Formula  Symmetry  Case  observed  Functional  Remark  Result
Y2AuCuSb4  P-4m2  -  -  GGA-PBEsol  -  lattice parameter along the a axis 4.295 Å; lattice constant c 9.832 Å
ThPd2H2(11-20) surface  P6/mmm, hexagonal  9.2 Å thin film  -  GGA-PBEsol  -  γ_surf 1.26 J/m2
Ta2W2Mo  Fmm2, orthorhombic  -  -  PET-MAD-S 1.6 (machine-learned potential)  -  volume per atom 16.7 Å³ per atom
Li6Sb2SeS5  P1  -  -  PET-OMat-S (machine-learned potential)  -  G_VRH 17.95 GPa; Hill-averaged Young's modulus 41.24 GPa; highest zone-center phonon frequency of the computed cell 364.8 cm^-1; enthalpy of mixing ΔH_mix from the R-3 end members Li3SbS3 and Li3SbSe3 2.190 meV per atom; Voigt-Reuss-Hill Poisson ratio ν_VRH 0.149; longitudinal sound speed in the polycrystalline material 3.852 km/s
wurtzite magnesium telluride(10-10) surface  -  11.9 Å thin film  -  r²SCAN  -  electron affinity χ 3.04 eV
Bi2Sb2SeTe5  Pm, monoclinic  sheet, 1-layer  -  DFT-LDA  -  electron band mass 0.10 m_0
HfSeTe  P3m1, trigonal  Se_Te^{0} defect, 27 atoms per supercell  -  r2SCAN+D3(BJ)  -  average displacement of first-nearest-neighbor atoms away from the defect site -0.030 Å; maximum host-atom displacement Δr_max 0.038 Å
RuNiAl2  -  (110) film, t ≈ 10 Å, outermost Al atoms replaced with Co  -  GGA-PBE  -  calculated E_gap 0.00 eV
ordered Hf0.5Zr0.5N  P3m1, trigonal  Ti_Zr defect (site 3 of 3), doped with 11.1% titanium  -  GGA-PBE  -  lattice parameter along the a axis 3.216 Å; lattice constant c 15.79 Å; ⟨dNN⟩ (dopant site, 6-fold coordination) 2.244 Å; relative variation of the volume per atom -1.060 %
Zn3SSeTe  P3m1, trigonal  -  -  Stillinger-Weber (force field)  -  G_VRH 36.53 GPa; Hill-averaged Young's modulus 96.70 GPa; elastic stiffness coefficient c11 163.0 GPa; elastic stiffness coefficient c12 77.35 GPa; elastic stiffness coefficient c13 56.78 GPa; elastic stiffness coefficient c33 126.4 GPa
cristobalite-type germania  P41212, tetragonal  -  GeO2 (P42/mnm): volume = 9.22 Å³/atom (diffraction)  GGA-PBE  -  volume per atom 15.8 Å³ per atom
Sb2S3  R-3m  neutral S vacancy (3-fold site), under -0.5% of biaxial strain in the (0001) plane, 35-atom cell  -  PBE+D3(BJ)  -  average displacement of first-nearest-neighbor atoms away from the defect site -0.126 Å; maximum host-atom displacement Δr_max 0.146 Å
SnGeSi  Cm  -  -  GGA-PBE  -  smallest separation between two non-hydrogen atoms 2.365 Å
CeNiAs(11-20) surface  P63/mmc, hexagonal  8.1 Å thin film  -  GGA-PBEsol  -  work function 3.48 eV
Ga3Al2PSb3As  Cm  -  -  GGA-PBE  -  volume per atom 26.7 Å³ per atom
YCI  C2/m, monoclinic  sheet, number of layers: 2  -  rev-vdW-DF2  -  cleavage energy Ecl 0.28 J/m2
TiGeSi  -  (010) film, approximately 9 Å thick, indexed in the ordered unit cell, with C on the outermost Ge sites  -  GGA-PBE  -  work function 3.25 eV
ordered Sc0.75In0.25N  Pm-3m, cubic  Vac_In^{0} defect, 32 atoms per supercell  -  DFT-LDA  -  average displacement of first-nearest-neighbor atoms away from the defect site 0.066 Å; maximum host-atom displacement Δr_max 0.066 Å
aluminium sulfide  R-3c, rhombohedral  S_Al^{0} defect, 30 atoms per supercell  -  GGA-PBEsol  -  average displacement of first-nearest-neighbor atoms away from the defect site 0.090 Å; maximum host-atom displacement Δr_max 0.299 Å
ScTaPt2(010) surface  Amm2, orthorhombic  5.8 Å thin film  -  GGA-PBEsol  -  D(E) averaged from about 0.2 eV below to about 0.2 eV above EF 0.508 states/eV per atom
HfSnO4  Pmn21  Bi substituting for Sn, 1 in 4  -  GGA-PBE  -  calculated largest energy gap near the Fermi level 1.669 eV; calculated occupied-unoccupied gap 0.000 eV
TiNbB2  Amm2, orthorhombic  -  -  GGA-PBE  -  D(E) averaged from about 0.2 eV below to about 0.2 eV above EF 0.409 states/eV per atom; average band velocity magnitude at EF 4.317 10⁵ m/s
HfTi5N6(100) surface  C2/m, monoclinic  6.5 Å thin film  -  GGA-PBE  -  work function 2.94 eV
ScGe2SbTe5  P3m1, trigonal  Mg_Sb defect, 1-in-4 replacement  -  rev-vdW-DF2  -  lattice parameter along the a axis 4.190 Å; lattice constant c 17.15 Å; ⟨dNN⟩ (dopant site, 6-fold coordination) 3.021 Å; relative variation of the volume per atom -0.637 %
rhodium metal  -  -  volume = 13.75 Å³/atom (diffraction)  GGA-PBE  -  volume per atom 14.0 Å³ per atom
MgBe4SSe4  Imm2, orthorhombic  Sb_S defect, 1-in-5 replacement  -  GGA-PBEsol  -  total spin magnetic moment of the cell 1 μB; largest on-site spin moment 0.153 μB
In2BAs3  Imm2  (100) surface, 3.9 Å film  -  r²SCAN  -  VBM depth below vacuum 5.23 eV
zinc sulphide  Cm, monoclinic  S_i^{0} defect, 30 atoms per supercell  undoped ZnS (phase not stated): band gap = 3.54 eV (bulk)  HSE06@PBE  -  calculated largest energy gap near the Fermi level 2.461 eV; calculated occupied-unoccupied gap 2.461 eV
hexagonal molybdenum disilicide(0001) surface  -  11.0 Å thin film  -  r²SCAN  -  γ_surf 2.12 J/m2
Ga2AlNP2  Imm2, orthorhombic  -  -  PBE0@PBE  -  calculated E_gap 1.72 eV
Mg2Zn2S3Se(11-20) surface  P3m1, trigonal  5.9 Å thin film  -  optB88-vdW  -  VBM depth below vacuum 6.08 eV
In2AlSbAs2  I-4m2  neutral Al vacancy, under -3% of biaxial strain in the (001) plane (on the ordered crystal's own axes), 30-atom cell, from the pure elements  -  PBE+D3(BJ)  doubtful: it includes the strain energy of another functional's geometry  defect formation enthalpy ΔHf 2.98 eV